First-principles data

| compound | symmetry | system | theory | remark | result | measured |
|---|---|---|---|---|---|---|
| ordered Zn0.5Cd0.5Se0.25Te0.75 | Amm2 | - | DFT (PBEsol) | - | threshold energy for strong absorption (10 per micrometer) 2.163 eV; reflectance R at λ = 589 nm 31.40 %; refractive index at 589 nm 3.495; Im(ñ) at 589 nm 0.417; refractive index at 193 nm 1.395; Im(ñ) at 193 nm 2.365 | - |
| Au7Mn2 | P-31m | - | DFT (PBEsol) | not the ground state | ΔEf 0.1 eV per atom | - |
| Ge2HfO8Si | Cmmm | - | LAK | - | directional harmonic mean hole mass ⟨1/mh*⟩⁻¹ 1.744 mₑ | - |
| YFe2 | Fd-3m | - | HISS | - | calculated E_gap 0.0 eV | - |
| MgPb2SSe2 | I4mm | - | DFT (PBEsol) | - | calculated min. direct gap 0.841 eV | - |
| HfS8Sn3 | P3m1 | - | PET-OMat-S+D3(BJ) (machine-learned potential) | - | average volume per atom 22 Å³/atom | - |
| RbPtO6I | P312 | on the lattice of KPtO6I | DFT (PBEsol) | - | Hill-averaged shear modulus GH 31.17 GPa; Hill Young's modulus EH 82.15 GPa; C11 180.1 GPa; C12 100.1 GPa; C13 39.45 GPa | - |
| I3In2Na | Immm | - | DFT (PBEsol) | - | average volume per atom 38 Å³/atom | - |
| CdN2Ti | I-42d | - | DFT (PBEsol) | without LO-TO splitting | highest phonon wavenumber at q = 0 (without LO–TO splitting) 783 1/cm | - |
| SbSc2Se | R-3m | (11-20) biaxial strain, ε = -3.6% | HSE06 hybrid DFT | - | density of states within about 0.2 eV of the Fermi energy 0.383 states/eV per atom; average Fermi velocity 6.105 10⁵ m/s; strain energy per atom 30.50 meV atom⁻¹; average in-plane stress (tensile positive) -6.401 GPa | - |
| Ag2SSnTe3Zn | Cm | (001) biaxial strain, ε = +2% | mTASK | - | threshold energy for strong absorption (10 per micrometer) 1.484 eV; reflectance R at λ = 589 nm 21.76 %; refractive index at 589 nm 2.538; Im(ñ) at 589 nm 0.677; refractive index at 193 nm 2.056; Im(ñ) at 193 nm 1.803 | - |
| GeZrF6 | Cmme | - | r2SCAN meta-GGA | - | ΔEf -3.3 eV per atom | - |
| RbReF6 | R-3m | - | rMGGAC | - | magnetization M 0.3 μ_B/atom | - |
| Cu2PtSc2 | I4/mmm | uniaxial strain ∥ [110]: -1.6% | HSE06 hybrid DFT | - | calculated E_gap 0.0 eV | - |
| ordered Cd0.2Hg0.6Mg0.2Se | Imm2 | - | DFT (PBEsol) | - | calculated E_gap 0.0 eV | - |
| Ag5Mn | Amm2 | - | DFT (PBEsol) | not the ground state | average volume per atom 16 Å³/atom | - |
| CrGa5Y | P4/mmm | alternating spin-up and spin-down (001) planes | DFT (PBEsol) | - | a 4.240 Å; c-axis length 6.863 Å; D_calc 6.588 g/cm^3; mean NN distance 2.643 Å | - |
| Ru3V | I4/mmm | - | r2SCAN meta-GGA | - | average volume per atom 14 Å³/atom | - |
| PV2 | Pnma | - | OFR2 | - | density of states within about 0.4 eV of the Fermi energy 0.781 states/eV per atom | - |
| CdF3Na | R3c | lattice fixed to that of NaHgF3 | PET-MAD-S 1.6 (machine-learned potential) | - | C44 25.04 GPa; VRH Poisson's ratio 0.300; longitudinal wave speed cL in a polycrystal 4.138 km/s; transverse acoustic velocity vT in polycrystalline form 2.212 km/s; Debye temperature from elastic constants 300.8 K | - |
| CoNiTa | Cmcm | - | HSE06 hybrid DFT | - | lowest ω_opt(Γ) (< 0 if imaginary) 120.7 1/cm | - |
| CoTi | Pm-3m | (110) biaxial strain, ε = -2% | r2SCAN meta-GGA | - | calculated E_gap 0.0 eV | unstrained CoTi (Pm-3m): band gap = 0 eV (a metal, no gap) |
| ordered Sc0.4In0.2Ga0.4N | P-1 | P-1 configuration, 56% heteroatomic pairs | B3LYP | - | calculated E_gap 3.4 eV | - |
| Ni3Pd6Sn2Bi | P3m1 | - | SevenNet-l3i5 (machine-learned potential) | - | ΔEf -0.2 eV per atom | - |
| LiLuNiPb | F-43m | (001) biaxial strain, ε = +0.5% | DFT (PBEsol) | doubtful | electron band mass 0.67 mₑ | - |
| CsGdO2 | P63/mmc | (0001) biaxial strain, ε = +1.5% | DFT (PBEsol) | - | ε⊥ (normal to the (0001) plane) -0.770 % | - |
| Al8P5Sb3 | Amm2 | - | r2SCAN meta-GGA | - | longitudinal wave speed cL in a polycrystal 6.360 km/s; transverse acoustic velocity vT in polycrystalline form 3.623 km/s; Debye temperature from elastic constants 418.1 K | - |
| Y4CuO7 | C2/m | - | HSE06 hybrid DFT | - | density of states within about 0.4 eV of the Fermi energy 0.046 states/eV per atom | - |
| beta-cristobalite SiO2 | I-42d | -2.4% biaxial strain in the (100) plane | BKS (force field) | - | average volume per atom 16 Å³/atom | unstrained SiO2 (P3221): volume = 12.54 Å³/atom (diffraction) |
| MgSe5Te2Zn6 | R3m | (0001) biaxial strain, ε = -1.6% | r2SCAN meta-GGA | - | electron band mass 0.13 mₑ | - |
| Cu2NaS4V | P-42m | - | r2SCAN meta-GGA | - | average volume per atom 25 Å³/atom | - |
| Cr7Ni | Im-3m | - | PET-OMat-S (machine-learned potential) | without LO-TO splitting | highest phonon wavenumber at q = 0 (without LO–TO splitting) 329 1/cm | - |